Calculated properties

We ran r2SCAN+rVV10 on GeMn<sub>5</sub> (P-62m) and found that its energy of formation is 0.3 eV per atom. When MoNbS<sub>8</sub>W<sub>2</sub> (P3m1) (uniaxial strain ∥ [1-100]: +2.4%) is calculated with DFT-r2SCAN, the density of states within about 0.4 eV of the Fermi level is 0.195 states/eV per atom. When TaTi<sub>5</sub> (P-62m) is calculated with WC, the density of states within about 0.2 eV of the Fermi level is 1.508 states/eV per atom. When B<sub>4</sub>Rh<sub>2</sub>Ta (Immm) is calculated with BLYP, the volume is 10 Å³ per atom. When Co<sub>5</sub>Hf (Cmmm) is calculated with DFT-PBEsol, the lowest optical phonon at the zone centre (negative if imaginary) is 111.5 cm⁻¹. When As<sub>3</sub>Ga<sub>7</sub>N<sub>3</sub>Sb (Imm2) (uniaxial strain ∥ [100]: +2%) is calculated with PET-MAD-S 1.6 (machine-learned potential), the energy relative to the unstrained cell is 2.453 meV/atom and the uniaxial stress, positive in tension is 2.244 GPa. As measured, unstrained MnGe (P213) has a band gap of 0 eV (a metal, no gap). When B20-type manganese monogermanide (uniaxial strain ∥ [001]: +3%) is calculated with DFT-HSE06, the theoretical band gap is 0.0 eV. We ran DFT-r2SCAN on MgNa<sub>4</sub>Se<sub>6</sub>Si<sub>2</sub> (C2) ([100] axis strained by -3%, remaining dimensions unchanged) and found that its energy relative to the unstrained cell is 4.850 meV/atom and its uniaxial stress, positive in tension is -2.260 GPa.